Simulation summary

At the DFT-r2SCAN level, a neutral Ba vacancy (11-fold site) in Ba2Ag in P31m (27-atom cell, Ba-rich) (remark: doubtful: it includes the strain energy of another functional's geometry) shows a formation energy of 0.24 eV.
According to DFT-HSE06, a neutral Sc-on-Al antisite in ScZnGaAl in Pmmm (32-atom cell) has a mean density of states in a window of roughly ±0.4 eV centred on E_F of 0.290 states/eV per atom.
At the r2SCAN+D3(BJ)-ATM level, Hg₂MgSSe₂(010) surface in Cmc2₁ (10.9 Å thin film) shows a surface energy γ of 0.38 J m-2.
At the DFT-r2SCAN level, VGe₂(112̄0) surface in P6₂22 (4.0 Å thin film) shows a surface energy γ of 1.19 J m-2.
At the DFT (LDA) level, the neutral point defect V_Hf in ordered Hf₂Sn₀.₅Ge₀.₅ in P4/mcc (vs. pure elements, 24 atoms/cell) (remark: doubtful: it includes the strain energy of another functional's geometry) shows a formation energy of 3.96 eV.
At the DFT-r2SCAN level, Li₂NaSb(110) surface in Fm3̄m (7.2 Å thin film) shows a surface energy γ of 0.58 J m-2.
According to optB88-vdW+SOC, the neutral point defect P_Ru in filled skutterudite Ru₄CeP₁₂ (34-atom supercell) (remark: doubtful: the moment doesn't fit the electron count, so bands are partly filled on this k-mesh) has a total spin magnetic moment of the cell of 2.044 μB, a maximum local spin moment of 0.836 μB and a maximum absolute local orbital moment of 0.416 μB.
At the PET-MAD-S 1.6 (machine-learned potential) level, Hg substituting for Sb in SbAsS3 in Pnma (1 in 8) (remark: doubtful: it includes the strain energy of another functional's geometry) shows an energy of substitution of 0.60 eV.
At the DFT-r2SCAN level, the neutral point defect Nb_Ir in ordered Ta₀.₅Nb₂.₅Ir in P4̄m2 (vs. pure elements, 32 atoms/cell) shows a formation energy of 2.10 eV.
According to optB88-vdW, the neutral point defect Bᵢ in Au₄Mg₄Ba₃ in Immm (vs. pure elements, 33 atoms/cell) (remark: doubtful: it includes the strain energy of another functional's geometry) has a formation energy of 1.88 eV.
At the DFT-PBEsol level, CsH₂N in P2₁/m shows an average volume per atom of 17.1 Å³/atom.
According to DFT-PBEsol, In substituting for Sn in URuSn in P31m (1 in 9) has a unit cell dimension a of 7.223 angstrom, a c lattice constant of 3.961 angstrom, an average of the 4 shortest interatomic distances from the doping site of 2.758 angstrom and a change in average atomic volume of -0.048 %.
At the DFT (LDA) level, the point defect Sc_Y in β-Y₂Si₂O₇ in C2/m (25% Sc doping) shows a calculated widest band gap in the vicinity of the Fermi level of 4.847 eV and a calculated energy separation between the highest filled and lowest empty states of 4.847 eV.
At the DFT (LDA) level, Co₂Mn₃(100) surface in C2/m (8.2 Å thin film) (remark: doubtful: it includes the strain energy of another functional's geometry) shows a surface energy γ of 4.54 J m-2.
According to DFT-PBEsol, the (010) surface of AgGa2Al3 in C2/m (4.3 Å film) (remark: doubtful) has a mean density of states in a window of roughly ±0.2 eV centred on E_F of 0.444 states/eV per atom.
According to DFT-PBEsol, In₂Ag₆Ni₃ in C2/m has a unit cell dimension a of 8.704 angstrom, a b-axis lattice constant of 4.006 angstrom, a c lattice constant of 10.20 angstrom, a mass density of 10.25 g/cm³, a mean nearest-neighbor separation of 2.730 angstrom and a β (conventional cell) of 106.5 °.
At the PET-OMat-S (machine-learned potential) level, the point defect Zr_Hf in PtHfSr in P4/nmm (1 of 8 replaced) shows an energy of substitution of 0.07 eV.
At the mTASK level, a sheet of SnTiS₃Se in Pm (2-layer) (remark: doubtful) shows a CBM depth below vacuum of 5.27 eV.
At the MACE-MPA-0 (machine-learned potential) level, RhRuHf₂ in P4/mmm (remark: without LO-TO splitting) shows a highest Γ-point phonon frequency of 166 cm⁻¹.
At the r2SCAN+SOC level, SnRa₂ in Fm3̄m shows a calculated direct gap E_g,dir of 0.284 eV.
According to DFT-PBEsol, AuPd₂La(001) surface in Pmma (13.7 Å thin film) has a surface energy γ of 1.10 J m-2.
According to DFT-HSE06, ZnCN₂ in C2 has a calculated widest band gap in the vicinity of the Fermi level of 4.864 eV and a calculated energy separation between the highest filled and lowest empty states of 4.864 eV. As measured, ZnCN2 (I-42d) has a band gap of 4.32 eV (indirect gap).
According to DFT-PBEsol, Co₂CaB₂N(100) surface in I4/mmm (3.4 Å thin film) has a vacuum work function of 4.10 eV.
At the DFT-r2SCAN level, CrNaK₂F₆(110) surface in Fm3̄m (5.8 Å thin film) shows an ionization energy of 5.20 eV.